We ran SevenNet-l3i5+D3(BJ) (machine-learned potential) on rhombohedral Mn3NiLi2O8 [R-3m] ((0001) biaxial strain, ε = -1%) (remark: not the ground state) and found that its atomic volume is 9.9 Å3/atom. We ran MACE-MPA-0 (machine-learned potential) on hexagonal Ga2Li3Ag3 [P-6m2] and found that its B0 is 52 GPa. When hexagonal Zn5La [P6/mmm] is calculated with GGA-PBEsol, the c-axis resistivity–mean free path product is 12.62 10⁻¹⁶ Ω m². We ran r2SCAN+D3(BJ) on SnReS2Se2 [P3m1] (-1% biaxial strain in the (0001) plane) and found that its atomic volume is 21.2 Å3/atom. We ran GGA-PBE on orthorhombic NbY2LaO7 [Cmcm] and found that its atomic volume is 13.9 Å3/atom. When tetragonal Ni2BaPAs [P4mm] (ferromagnetic order) is calculated with TPSS, the highest spin magnetic moment among all atomic sites is 0.244 μB. We ran Stillinger-Weber (force field) on tetragonal ZnHg2S3 [I-4m2] and found that its B0 is 75 GPa. When cubic CuPt [Pm-3m] (at a pressure of 12 GPa) is calculated with r²SCAN, the density of states within about 0.2 eV of the Fermi energy is 0.954 states/eV per atom and the average Fermi velocity is 3.399 10⁵ m/s. When hexagonal AlW3C2 [P63/mmc] is calculated with GGA-PBEsol, the density of states within about 0.4 eV of the Fermi energy is 0.660 states/eV per atom. When diamond-cubic Ge [Fd-3m] is calculated with GGA-PBE, the atomic volume is 23.9 Å3/atom. As measured, Ge (Fd-3m) has a volume of 22.64 Å³/atom (298 K, diffraction). When tetragonal YSbO4 [I41/amd] is calculated with SCAN, the reciprocal of the direction-averaged inverse hole effective mass is 1.803 m_e. We ran r2SCAN+D3(BJ) on wolframite-type TaScO4 and found that its atomic volume is 11.6 Å3/atom. When rhombohedral Al2Cs2SO3 [R-3m] ((0001) biaxial strain, ε = +0.75%) is calculated with GGA-PBE, the out-of-plane strain normal to (0001) is -0.395 %. We ran r2SCAN+SOC on hexagonal PtRu [P-6m2] and found that its calculated band gap is 0.00 eV. When Ruddlesden-Popper ZrSr2O4 (under uniaxial strain of -2.4% in the [001] direction) is calculated with rigid-ion Morse (force field), the atomic volume is 15.6 Å3/atom. When LaB6 [Pm-3m] is calculated with PBEsol+D3(BJ), the density of states within about 0.2 eV of the Fermi energy is 0.134 states/eV per atom.